First-principles data

When Ir2PdGa3 in P4/mmm is calculated with DFT (r2SCAN), the L* value is 76, the colour parameter a* is 3, the b* (CIELAB color) is 9 and the CIELAB chroma C* is 9.

When Np2NaRbBr8 in P-1, no. 2 is calculated with r2SCAN+rVV10 shifted to the HSE06 gap, the static index of refraction (electronic only) is 1.77, the optical permittivity ε_opt is 3.14, the n(589 nm) is 1.81, the optical anisotropy Δn in the long-wavelength limit is 0.104, the birefringence value (Δn) at λ = 589 nm is 0.130 and the ν_d is 24.

We ran DFT (r2SCAN) on Ca2SrN2 in P-3m1, no. 164 and found that its energy separation between the two highest valence bands is 0.25 eV.

We ran r2SCAN+rVV10 on Y3La5P8 in R-3m, no. 166 and found that its elastic constant C11 is 147 GPa, its elastic constant C12 is 41.7 GPa, its elastic constant C13 is 54.7 GPa, its elastic constant C33 is 137 GPa, its elastic constant C44 is 66.0 GPa and its elastic constant C14 is -17.7 GPa.

We ran DFT (r2SCAN) on Pt2Ge5 in C2/c, no. 15 and found that its imaginary part of the interband dielectric function at 0.5 eV is 58, its imaginary part of the interband dielectric function at 0.75 eV is 45, its imaginary part of the interband dielectric function at 1 eV is 38, its imaginary part of the interband dielectric function at 1.25 eV is 32, its imaginary part of the interband dielectric function at 1.5 eV is 32 and its imaginary part of the interband dielectric function at 2 eV is 33.

We ran DFT (r2SCAN) on AlW3V8 in R3m, no. 160 and found that its mean net atomic charge of V from Bader analysis is 0.21 e, its mean net atomic charge of W from Bader analysis is -0.75 e and its mean net atomic charge of Al from Bader analysis is 0.59 e.

When BiInK2O in P21/m, no. 11 is calculated with r2SCAN+rVV10 shifted to the HSE06 gap, the static index of refraction (electronic only) is 2.83, the optical permittivity ε_opt is 8.01, the n(589 nm) is 2.88, the optical anisotropy Δn in the long-wavelength limit is 0.975, the birefringence value (Δn) at λ = 589 nm is 0.586 and the direct optical absorption onset E_onset at 1 μm⁻¹ is 0.79 eV.

When YCu3Te3 in Pnnm is calculated with r2SCAN shifted to the HSE06 gap, the static index of refraction (electronic only) is 3.30, the optical permittivity ε_opt is 10.9, the n(589 nm) is 3.94, the optical anisotropy Δn in the long-wavelength limit is 0.190, the birefringence value (Δn) at λ = 589 nm is 0.126 and the direct optical absorption onset E_onset at 1 μm⁻¹ is 1.34 eV.

When TaNi6Zn in P-6m2 is calculated with DFT (r2SCAN), the mean atoms-in-molecules (AIM) basin volume for Ta is 12.6 Å3, the mean atoms-in-molecules (AIM) basin volume for Ni is 11.5 Å3 and the mean atoms-in-molecules (AIM) basin volume for Zn is 10.5 Å3.

When Ga2CuNb in P4/mmm, no. 123 is calculated with DFT (r2SCAN), the electronic DOS at the Fermi energy is 0.20 per eV per atom.

When Al5Ca3Ba2Si5 in P-6m2, no. 187 is calculated with DFT (r2SCAN), the real part of the relative permittivity at 633 nm is 6.8 and the imaginary part of the relative permittivity at 633 nm is 7.5.

When SmMnSe2O6Cl in P-1, no. 2 is calculated with r2SCAN+U, the mean net atomic charge of Sm from Bader analysis is 2.31 e, the mean net atomic charge of Mn from Bader analysis is 1.56 e, the mean net atomic charge of Se from Bader analysis is 2.08 e, the mean net atomic charge of Cl from Bader analysis is -0.76 e and the mean net atomic charge of O from Bader analysis is -1.21 e.

We ran r2SCAN+U+rVV10 on CrHgNaCl6 in P-31c, no. 163 and found that its absolute local spin moment on Cr including SOC is 2.74 μB.

When Sn4ZnCo2 in R-3m, no. 166 is calculated with DFT (r2SCAN), the heat of formation is 0.05 eV per atom.

We ran r2SCAN+rVV10 on In2PoS2 in I41md and found that its m*_DOS (electrons) is 0.20 m_0, its conduction band effective density of states N_c at room temperature is 2.3e+18 cm^-3, its ΔE to next CB is 0.67 eV, its hole mass is 3.3 m_0, its hole density-of-states effective mass is 7.6 m_0 and its valence-band effective DOS at room temperature is 5.3e+20 cm^-3.

When Ta3Sc2C4 in C2/m, no. 12 is calculated with DFT (r2SCAN), the imaginary part of the interband dielectric function at 3 eV is 11 and the imaginary part of the interband dielectric function at 5 eV is 9.9.

We ran DFT (r2SCAN) on Ta2Gd3N6 in I4/mmm, no. 139 and found that its average volume per atom is 14.0 Å^3/atom.

We ran DFT (r2SCAN) on Rb2PuB2O6 in R-3m, no. 166 and found that its valence-band effective DOS at room temperature is 1.4e+20 cm^-3, its separation of the two highest valence bands in the VBM spin channel is 0.29 eV and its splitting between the highest spin-up and highest spin-down valence states is 0.91 eV.

We ran DFT (r2SCAN) on AgYbS2 in I41/amd, no. 141 and found that its EFG tensor eigenvalue V_zz for Ag is 1.59 ×10²¹ V/m², its Ag-site field-gradient asymmetry parameter is 0.04, its EFG tensor eigenvalue V_zz for S is 9.27 ×10²¹ V/m², its S-site field-gradient asymmetry parameter is 0.17, its magnitude of C_Q(S) is 15.6 MHz and its highest zero-field quadrupole resonance frequency of the S nuclei is 7.82 MHz.

When VNbHf2Ge2 in Immm, no. 71 is calculated with DFT (r2SCAN), the magnitude of C_Q(Nb) is 37.6 MHz, the highest zero-field quadrupole resonance frequency of the Nb nuclei is 6.11 MHz, the EFG tensor eigenvalue V_zz for V is -3.30 ×10²¹ V/m², the V-site field-gradient asymmetry parameter is 0.12, the magnitude of C_Q(V) is 4.15 MHz and the highest zero-field quadrupole resonance frequency of the V nuclei is 0.889 MHz.

We ran r2SCAN+rVV10 shifted to the HSE06 gap on Ba2NpS4 in Pbam and found that its static index of refraction (electronic only) is 2.24, its optical permittivity ε_opt is 5.04, its n(589 nm) is 2.37, its optical anisotropy Δn in the long-wavelength limit is 0.084, its birefringence value (Δn) at λ = 589 nm is 0.143 and its direct optical absorption onset E_onset at 1 μm⁻¹ is 2.55 eV.

We ran DFT (r2SCAN) on AuCu II and found that its average volume per atom is 14.6 Å^3/atom. In the lab, it shows a volume of 14.44 Å³/atom (diffraction).

We ran DFT (r2SCAN) on PrHF10B2 in P21/m, no. 11 and found that its F 2p PDOS per atom integrated over occupied states is 5.5 and its band center ε_2p − E_VBM of occupied F states is -2.13 eV.

We ran DFT (r2SCAN) on Ga6Ru5Sc in Immm, no. 71 and found that its reflectance at a wavelength of 450 nm is 47 %, its reflectance at a wavelength of 550 nm is 48 %, its reflectance at a wavelength of 633 nm is 51 % and its reflectance at a wavelength of 650 nm is 51 %.